orthorhombic VNb$_{3}$ (Cmcm)
functional: SevenNet-0 (machine-learned potential)
VRH shear modulus G: 21.74 GPa
polycrystalline Young's modulus (Hill): 62.59 GPa
ν$_{H}$: 0.439
aggregate compressional wave velocity V$_{P}$: 5.039 km/s
polycrystalline transverse sound velocity: 1.657 km/s
Debye characteristic temperature from elastic data: 217.2 K
observed: Nb0.75V0.25 (alloy, Im-3m): Debye temperature = 278 K (calorimetric)

monoclinic Ni$_{5}$CoFe$_{6}$ (P2/m)
functional: PET-OMat-S (machine-learned potential)
VRH shear modulus G: 75.46 GPa
polycrystalline Young's modulus (Hill): 196.3 GPa
ν$_{H}$: 0.301
aggregate compressional wave velocity V$_{P}$: 5.583 km/s
polycrystalline transverse sound velocity: 2.980 km/s
Debye characteristic temperature from elastic data: 443.0 K

rhombohedral IrInF$_{6}$ (R$\bar{3}$)
functional: PET-MAD-S 1.6 (machine-learned potential)
VRH shear modulus G: 24.65 GPa
polycrystalline Young's modulus (Hill): 62.54 GPa
C11: 66.82 GPa
C12: 18.12 GPa
C13: 42.59 GPa
C33: 88.80 GPa

monoclinic Bi$_{2}$Te$_{3}$ (bismuth(III) telluride) (C2/m)
functional: r²SCAN+D3(BJ)
VRH shear modulus G: 13.66 GPa
polycrystalline Young's modulus (Hill): 35.13 GPa
ν$_{H}$: 0.286
observed: Bi2Te3 (R-3m): shear modulus = 18 GPa (polycrystal, 300 K, resonant ultrasound), Young's modulus = 47 GPa (polycrystal, 300 K, resonant ultrasound)

monoclinic Zn$_{2}$Pd$_{8}$Sb (C2/m)
functional: PET-OMat-S (machine-learned potential)
VRH shear modulus G: 38.54 GPa
polycrystalline Young's modulus (Hill): 106.0 GPa
ν$_{H}$: 0.375
aggregate compressional wave velocity V$_{P}$: 4.245 km/s
polycrystalline transverse sound velocity: 1.898 km/s
Debye characteristic temperature from elastic data: 255.3 K

trigonal Mo$_{2}$SSe$_{3}$ (P3m1)
functional: r²SCAN+D3(BJ)
VRH shear modulus G: 38.09 GPa
polycrystalline Young's modulus (Hill): 92.68 GPa
C11: 197.9 GPa
C12: 49.04 GPa
C13: 11.72 GPa

TiNbCo5Ni (Pmm2)
functional: PET-OMat-S (machine-learned potential)
VRH shear modulus G: 105.7 GPa
polycrystalline Young's modulus (Hill): 269.8 GPa
ν$_{H}$: 0.276
aggregate compressional wave velocity V$_{P}$: 6.275 km/s
polycrystalline transverse sound velocity: 3.491 km/s
Debye characteristic temperature from elastic data: 508.1 K

In4AsSb3 (I-42m)
functional: r²SCAN
VRH shear modulus G: 23.66 GPa
polycrystalline Young's modulus (Hill): 60.66 GPa
C11: 67.60 GPa
C12: 35.85 GPa
C13: 35.90 GPa
C33: 67.16 GPa

cubic CrInCs$_{2}$Cl$_{6}$ (Fm$\bar{3}$m)
functional: PET-OMat-S (machine-learned potential)
remark: not the ground state
VRH shear modulus G: 8.65 GPa
polycrystalline Young's modulus (Hill): 22.59 GPa
C11: 38.50 GPa
C12: 9.69 GPa
C44: 6.07 GPa
ν$_{H}$: 0.305

tetragonal Rh$_{2}$MnSc (P4/mmm)
functional: PET-OMat-S (machine-learned potential)
VRH shear modulus G: 62.53 GPa
polycrystalline Young's modulus (Hill): 163.7 GPa
C11: 224.2 GPa
C12: 90.20 GPa
C13: 112.3 GPa
C33: 205.4 GPa

double perovskite barium manganese tungstate
functional: SevenNet-l3i5 (machine-learned potential)
remark: not the ground state
VRH shear modulus G: 56.73 GPa
polycrystalline Young's modulus (Hill): 147.4 GPa
C11: 186.4 GPa
C12: 90.76 GPa
C44: 63.59 GPa
ν$_{H}$: 0.300

tetragonal AlZnCo$_{2}$Rh$_{2}$Ti$_{2}$ (P$\bar{4}$m2)
functional: SevenNet-0 (machine-learned potential)
VRH shear modulus G: 30.05 GPa
polycrystalline Young's modulus (Hill): 85.41 GPa
C11: 248.4 GPa
C12: 119.9 GPa
C13: 173.5 GPa
C33: 192.3 GPa